First-principles data

When trigonal ordered CuGa0.5Al0.5O2 in P-3m1, No. 164 (at p = 4 GPa) is calculated with r2SCAN meta-GGA, the lattice constant a is 2.881 Å, the unit-cell parameter c is 11.36 Å, the mass density is 5.852 g cm⁻³, the mean nearest-neighbour distance is 1.871 Å, the min. O–1NN distance is 1.848 Å and the maximum first-shell O–neighbour separation r_max is 1.960 Å.

When hexagonal-diamond Ge in P63/mmc (-2% uniaxial strain along [1-100]) is calculated with r2SCAN meta-GGA, the lattice constant a is 3.941 Å, the unit-cell parameter c is 6.613 Å, the mass density is 5.357 g cm⁻³, the mean nearest-neighbour distance is 2.428 Å, the min. Ge–1NN distance is 2.428 Å and the maximum first-shell Ge–neighbour separation r_max is 2.466 Å. As measured, Ge (P63/mmc) has a = 3.986, c = 6.577 Å (nanostructure, synchrotron X-ray diffraction). As measured, unstrained Ge (fcc, Fd-3m) has a density of 5.32 g/cm³ (293 K).